hexagonal AlSc₂ in P6₃/mmc, #194
functional: PBE0
heat of formation: -0.37 eV/atom

monoclinic Ag₂I₄MoO₁₄ in C2/c, #15
functional: SCAN
theoretical VBM–CBM gap: 2.00 eV

half-Heusler ZrNiSn in F-43m, on the r2SCAN structure
functional: an optimally tuned hybrid with spin-orbit coupling
theoretical min. direct gap: 0.99 eV
experiment: smallest direct gap = 1.0 eV (half-Heusler, single crystal, optical reflectivity with Kramers-Kronig analysis)

MAX-phase AlCCr₂
functional: r2SCAN+D3
bulk modulus B_0: 173 GPa
experiment: bulk modulus = 166 GPa (anvil cell compression)

TiFe in Pm-3m
functional: r2SCAN+D4
sound velocity, longitudinal: 7.33 km s⁻¹
transverse sound velocity v_t: 4.16 km s⁻¹
Debye temperature (Θ_D): 588 K
experiment: Debye temperature = 529 K (CsCl type, Mossbauer lattice temperature from 78-295 K slope, bare Fe atom mass assumed, 57Fe Mossbauer recoil-free fraction)

alpha-SSn in Pnma, #62
functional: r2SCAN+D3
remark: of the electrons alone, at long wavelengths
optical index n: 3.51
optical anisotropy Δn: 0.275
experiment: SSn (Pnma): refractive index = 3.6 (single crystal, doped, infrared reflectivity)

cubic perovskite CaO₃Zr
functional: HSEsol
theoretical min. direct gap: 5.28 eV

tetragonal Au₂Tm in I4/mmm, #139
functional: r2SCAN+D4
heat of formation: -0.96 eV/atom

orthorhombic Ba₂Cu₄O₈Y in Cmmm, #65
functional: GGA-PBEsol
bulk modulus B_0: 122 GPa
experiment: bulk modulus = 106 GPa (Birch equation fit to low-pressure data, with B'=39, neutron diffraction under pressure)

AlAs
functional: r2SCAN+D4
a: 5.660 Å
experiment: a = 5.65 Å

orthorhombic InLaO₃ in Pnma, #62, r2SCAN-optimized structure
functional: HSE06 with spin-orbit coupling
theoretical min. direct gap: 4.31 eV

A15 GaMo₃ in Pm3̄n, #223
functional: r2SCAN+rVV10
a: 4.927 Å
experiment: a = 4.943 Å (β-W type)